{"formula": "(11-20)-oriented CdZnSSe surface", "sg": "P3m1", "case": "film thickness 6.1 Å", "lab value": "Cd0.5Zn0.5S0.5Se0.5 (wurtzite, P63mc): band gap 2.43 eV (film, 300 K, optical transmission)", "xc": "PBE0@PBE", "calculated band gap E_g [eV]": 3.81}
{"formula": "(11-20)-oriented MgSnSSe surface", "sg": "R3m", "case": "film thickness 7.8 Å", "xc": "HSE06@PBE", "calculated minimum vertical band gap [eV]": 1.969}
{"formula": "(100)-oriented FeCoNi surface", "sg": "Imm2", "case": "film thickness 4.9 Å", "xc": "RPBE", "E_vac − E_F [eV]": 3.76}
{"formula": "WZ InP", "lab value": "InP (F-43m): formation enthalpy -88.7 kJ/mol (298 K)", "xc": "DFT-PBEsol", "formation energy per atom [eV atom⁻¹]": -0.20}
{"formula": "LuF3", "sg": "P-3m1", "case": "(11-20) surface, 5.8 Å film", "xc": "HSE06@PBE", "calculated minimum vertical band gap [eV]": 9.165}
{"formula": "Ti3MoN2", "sg": "Imm2", "case": "(100) surface, 4.1 Å film", "xc": "DFT-PBEsol", "mean density of states in a window of roughly ±0.2 eV centred on E_F [states/eV per atom]": 0.794}
{"formula": "Pt2Se3Te", "sg": "P3m1", "case": "iron dopant on a platinum site (FePt) (next to 3 Se and 3 Te), 25% Fe doping", "xc": "DFT (LDA)", "mean density of states in a window of roughly ±0.4 eV centred on E_F [states/eV per atom]": 0.643, "spin polarization near the Fermi level [%]": -9.98, "net spin magnetization integrated over the cell [Bohr magnetons]": 1.643, "largest local magnetic moment (spin contribution) [Bohr magnetons]": 1.723}
{"formula": "CaSnF6", "sg": "R-3", "case": "gallium dopant on a tin site (GaSn), 1 out of 4", "xc": "DFT-PBE", "net spin magnetization integrated over the cell [Bohr magnetons]": 1, "largest local magnetic moment (spin contribution) [Bohr magnetons]": 0.141}
{"formula": "CdGeCl6", "sg": "R3", "xc": "SevenNet-l3i5+D3(BJ) (machine-learned potential)", "formation energy per atom [eV atom⁻¹]": -1.02}
{"formula": "Si3H", "case": "2D sheet", "xc": "DFT (LDA)", "EA [eV]": 3.97}
{"formula": "NiCu2", "case": "(111) surface slab, slab thickness of about 13 Å", "xc": "DFT-PBE", "cell parameter a [Å]": 3.889, "mean NN distance [Å]": 2.350, "thickness d from the bottommost to the topmost atom [Å]": 10.49}
{"formula": "(10-10)-oriented HfN surface", "sg": "P63/mmc", "case": "film thickness 13.6 Å", "xc": "LDA (VWN)", "remark": "doubtful: it includes the strain energy of another functional's geometry", "surface energy [J m-2]": 2.60}
{"formula": "Ga2TeSe", "case": "neutral gallium antisite on the selenium site (GaSe) in a sheet, 36-site supercell, all Δμ = 0 relative to the elemental phases", "xc": "DFT-PBE", "formation energy E_f [eV]": 2.56}
{"formula": "SnGe2N4", "sg": "Imma", "case": "carbon dopant on a nitrogen site (CN) (next to 3 Ge and 1 Sn), 1 out of 16", "xc": "DFT-PBE", "remark": "doubtful: it includes the strain energy of another functional's geometry", "energy of substitution [eV]": 2.59}
{"formula": "ZnTe", "sg": "F-43m", "case": "As substituting for Te, 1 in 16", "xc": "DFT-PBE", "remark": "doubtful: it includes the strain energy of another functional's geometry", "energy of substitution [eV]": 1.07}
{"formula": "Li5NCl2", "sg": "R-3m", "case": "carbon dopant on a nitrogen site (CN), 1 out of 4", "xc": "DFT-PBEsol", "remark": "doubtful: the moment doesn't fit the electron count, so bands are partly filled on this k-mesh", "net spin magnetization integrated over the cell [Bohr magnetons]": 0.778, "largest local magnetic moment (spin contribution) [Bohr magnetons]": 0.324}
{"formula": "La3ThZn2", "sg": "Fmm2", "xc": "PET-MAD-S 1.6 (machine-learned potential)", "remark": "doubtful: it relaxed to a cell whose proportions differ from the given one's by over 8%", "polycrystalline shear modulus in the Voigt-Reuss-Hill approximation [GPa]": 10.22, "aggregate Young's modulus Y (VRH) [GPa]": 27.78, "highest Γ-point phonon frequency of the simulation cell [cm-1]": 128.3, "Poisson's ratio ν_H in the Hill approximation": 0.359, "speed of sound (longitudinal, polycrystalline) [km/s]": 2.474, "transverse elastic wave velocity in the polycrystal [km/s]": 1.159}
{"formula": "alpha-LiAlO2", "sg": "R-3m", "case": "(11-20) surface, 5.7 Å film", "xc": "rigid-ion Morse (force field)", "surface energy [J m-2]": 2.58}
{"formula": "In2GaAlO6", "sg": "Cm", "xc": "PBE+D3(BJ)", "calculated band gap E_g [eV]": 1.44}
{"formula": "zinc-blende SiGe", "sg": "F-43m", "case": "(110) surface, 5.9 Å film, hydrogen-capped", "lab value": "Si0.5Ge0.5 (alloy, amorphous): optical gap 1.43 eV (film, hydrogenated a-Si,Ge:H, about 50 at.% Ge, magnetron sputtered, Tauc plot)", "xc": "DFT-PBE", "calculated band gap E_g [eV]": 1.54}
{"formula": "HfPtSe4", "case": "2D sheet", "xc": "r²SCAN+rVV10", "IP [eV]": 5.45}
{"formula": "Li4Zn4As3P", "sg": "P-43m", "xc": "DFT-PBE", "volume [A^3/atom]": 17.2}
{"formula": "Mg3Cd3Zn6Se4S8", "sg": "Cm", "xc": "PET-MAD-S 1.6 (machine-learned potential)", "polycrystalline shear modulus in the Voigt-Reuss-Hill approximation [GPa]": 22.45, "aggregate Young's modulus Y (VRH) [GPa]": 59.98, "highest Γ-point phonon frequency of the simulation cell [cm-1]": 367.2, "ΔE_mix vs. P3m1 MgCdZn2S4 and P3m1 MgCdZn2Se4 [meV per atom]": 2.701, "Poisson's ratio ν_H in the Hill approximation": 0.336, "speed of sound (longitudinal, polycrystalline) [km/s]": 4.667}
{"formula": "In3GaP4", "sg": "Amm2", "case": "neutral phosphorus antisite on the gallium site (PGa), 32-site supercell, all Δμ = 0 relative to the elemental phases", "xc": "DFT-r2SCAN", "formation energy E_f [eV]": 2.81}
{"formula": "(001)-oriented HfZr3O8 surface", "sg": "Immm", "case": "film thickness 10.4 Å", "xc": "AM05", "EA [eV]": 4.21}
{"formula": "KSbS2", "sg": "C2/c", "case": "neutral antimony vacancy (VSb), 32-atom simulation cell", "xc": "DFT-PBE", "average nearest-neighbor outward relaxation at the defect site [Å]": 1.114, "largest displacement of a host atom [Å]": 1.304}
{"formula": "(100)-oriented NbMo surface", "sg": "Cmmm", "case": "film thickness 4.8 Å", "xc": "DFT-PBEsol", "E_vac − E_F [eV]": 3.51}
{"formula": "NbMoSe4", "sg": "P-6m2", "xc": "GFN1-xTB (tight binding)", "remark": "doubtful: it relaxed to a cell whose proportions differ from the given one's by over 8%", "mean density of states in a window of roughly ±0.4 eV centred on E_F [states/eV per atom]": 0.584}
{"formula": "ZB InAs", "case": "neutral native indium interstitial (In(i)), 32-atom simulation cell", "xc": "optB88-vdW", "calculated ε(lowest unoccupied) − ε(highest occupied) [eV]": 0.000}
{"formula": "PbSbO2Br", "sg": "I4mm", "xc": "MACE-MPA-0 (machine-learned potential)", "formation energy per atom [eV atom⁻¹]": -1.34}
{"formula": "Hf3Ge2", "sg": "P4/mbm", "case": "neutral hafnium vacancy (VHf) (6-fold site), 30-atom host supercell, Ge-rich regime", "xc": "DFT-PBEsol", "formation energy E_f [eV]": 2.13}
{"formula": "FeNi3I4Br4", "case": "2D sheet", "xc": "DFT-PBEsol", "mean density of states in a window of roughly ±0.4 eV centred on E_F [states/eV per atom]": 0.563, "spin polarization near the Fermi level [%]": -53.15, "largest local magnetic moment (spin contribution) [Bohr magnetons]": 3.373}